DFT results

1. Be₂RbBO₃F₂ (R32, #155): HSE06@PBE calculated smallest direct gap 7.929 eV; vs experiment: optical gap 8.18 eV (UV absorption edge)
2. Y₄P₂Se₃ (P-6m2, #187): rSCAN calculated band gap 0.00 eV
3. ordered SnS₁.₂₅Se₀.₇₅ (P3m1, #156), +1.6% biaxial strain in the (0001) plane: HSE06@PBE calculated band gap 1.27 eV; vs experiment: unstrained SnS1.25Se0.75 (alloy, P-3m1): optical gap 1.71 eV (300 K, piezoreflectance)
4. Nb₂ZrHfO₈ (Amm2, #38), -1% biaxial strain in the (001) plane: DFT (r2SCAN) longest distance from Hf to its first shell of neighbours 2.366 Å, strain normal to the (001) plane 0.543 %
5. Al₈Fe₄Th (I4/mmm, #139), +1.5% uniaxial strain along [110]: DFT (PBEsol) volume 14.7 Å³/atom
6. In₃Cu₄Au (P-6m2, #187), on the lattice of AuPd4In3: DFT (r2SCAN) density of states within about 0.2 eV of the Fermi level 0.346 states/eV per atom
7. Ga₄AlP₃As₂ (R3m, #160): DFT (PBEsol) formation energy -0.39 eV/atom
8. As (Im-3m, #229): DFT (r2SCAN) volume 18.7 Å³/atom; vs experiment: As (R-3m): volume 21.53 Å³/atom (diffraction)
9. Pb₃S₂Se (P-3m1, #164): DFT (PBEsol) (remark: without LO-TO splitting) highest zone-center phonon frequency 228 cm-1
10. HfTi3O8 (C222), -2% biaxial strain in the (001) plane: GFN1-xTB (tight binding) (remark: doubtful) hole mass (harmonic mean over directions) 2.614 m_e
11. NiPt₃Zr₄Ge₄ (R3m, #160): optB88-vdW hole mass (harmonic mean over directions) 0.484 m_e
12. In8N5Sb3 (Pm): DFT (PBE) volume 23.8 Å³/atom
13. In₃NPAs (P3m1, #156): DFT (PBE) volume 23.8 Å³/atom
14. MoWTaP₃ (P3m1, #156): DFT (LDA) lattice constant a 3.221 Å, lattice constant c 9.657 Å, density 10.60 g/cm³, mean distance to the nearest neighbour 2.448 Å
15. Ge2SSe (R-3m): DFT (PBE) lowest optical phonon at the zone centre (negative if imaginary) -108.3 cm⁻¹
16. ordered Ga₀.₅Al₀.₅N (P3m1, #156): PBE+D2 volume 11.1 Å³/atom